First-principles data

| crystal | space group | system | theory | remark | result | experimental value |
|---|---|---|---|---|---|---|
| In4As3Sb | P-4m2 | - | MS-B86bl | - | formation energy -0.19 eV per atom | - |
| lead(II) metasilicate | Pm-3m | -1.5% biaxial strain in the (001) plane | r2SCAN | doubtful: two programs disagree under PBEsol | lowest q = 0 optical phonon frequency ν_opt (minus sign if imaginary) -110.8 1/cm | - |
| CuC2N2S2 | C2/m | - | rVV10 | without LO-TO splitting | highest-frequency Γ mode without LO–TO splitting 2078 1/cm | - |
| Ag2CoAl3 | P4/mmm | on the lattice of Ir2CoAl3 | HSE06 | without LO-TO splitting | highest-frequency Γ mode without LO–TO splitting 465 1/cm | - |
| yttrium orthoniobate | P2/c | +2.4% uniaxial strain along [100], other dimensions held | PBEsol | - | strain energy 6.614 meV atom⁻¹; uniaxial stress (tension positive) 7.242 GPa | - |
| ordered Hf0.25Zr0.75O2 | I-42m | - | HSE06 | - | calculated Eg^dir 5.882 eV | - |
| In4Bi | P-3m1 | +1.6% uniaxial strain along [1-100], other dimensions held | LDA | - | density of states within about 0.2 eV of the Fermi energy 0.417 states/eV per atom; strain energy 1.227 meV atom⁻¹; uniaxial stress (tension positive) 0.929 GPa | - |
| Hf2N2O | C2/m | - | PBEsol0 | without LO-TO splitting | highest-frequency Γ mode without LO–TO splitting 709 1/cm | - |
| MgLaPdAg | R3m | - | SevenNet-0 (machine-learned potential) | - | second-order elastic constant C44 19.83 GPa; Poisson's ratio from the Hill-averaged bulk and shear moduli 0.379; longitudinal acoustic velocity (polycrystalline average) 3.515 km s⁻¹; vt (polycrystal) 1.550 km s⁻¹; Debye temperature from elastic wave velocities 182.9 K | - |
| CoAuBi3 | P21/m | +2% biaxial strain in the (001) plane, other dimensions held | TM | - | density of states within about 0.2 eV of the Fermi energy 0.623 states/eV per atom | - |
| stishovite (silicon(IV) oxide) | - | - | r2SCAN | - | calculated E_gap 6.51 eV | optical gap = 8.75 eV (single crystal, 290 K, optical absorption threshold) |
| ZnCdAl3GaO8 | P-1 | - | r2SCAN | - | formation energy -2.42 eV per atom | - |
| MgAg2SnSSe3 | Cm | - | HSE06 | - | calculated E_gap 1.15 eV | - |
| Zr2Co2Ag | Immm | -0.75% biaxial strain in the (001) plane | r2SCAN | - | lowest q = 0 optical phonon frequency ν_opt (minus sign if imaginary) 109.4 1/cm | - |
| In7PAs6 | R3m | - | r2SCAN | - | lowest q = 0 optical phonon frequency ν_opt (minus sign if imaginary) 25.99 1/cm | - |
| Rh3Sb | I4/mmm | - | PET-OMat-S (machine-learned potential) | - | compression modulus 196 GPa | - |
| AlBN2 | Cm | - | LDA | - | calculated Eg^dir 3.007 eV | - |
| RbCdP | P4/nmm | - | r2SCAN | - | volume per atom 27.7 Å3/atom | - |
| LaAuZn2Ga | I4mm | - | MACE-MPA-0 (machine-learned potential) | - | volume per atom 20.8 Å3/atom | - |
| Zr2RuCo3 | R-3m | - | r2SCAN | doubtful: the cells may be in different spin or electronic states, so their differences needn't come from the stated change | formation energy -0.21 eV per atom | - |
| dilanthanum triselenide | Fddd | - | SOGGA11 | - | volume per atom 36.3 Å3/atom | - |
| CaSiO2S | P4mm | - | r2SCAN | - | ρ 3.285 g/cm3; average nearest-neighbor distance 1.978 angstrom; unit cell dimension a 3.475 angstrom; c-axis lattice parameter 5.534 angstrom; average of the 4 shortest interatomic distances from the Si site 1.805 angstrom | - |
| La3Zn2Ga | P4/mmm | -1.5% biaxial strain in the (100) plane | BLYP | - | volume per atom 28.0 Å3/atom | - |
| KAlSnO4 | I-4 | - | r2SCAN | - | formation energy -2.24 eV per atom | - |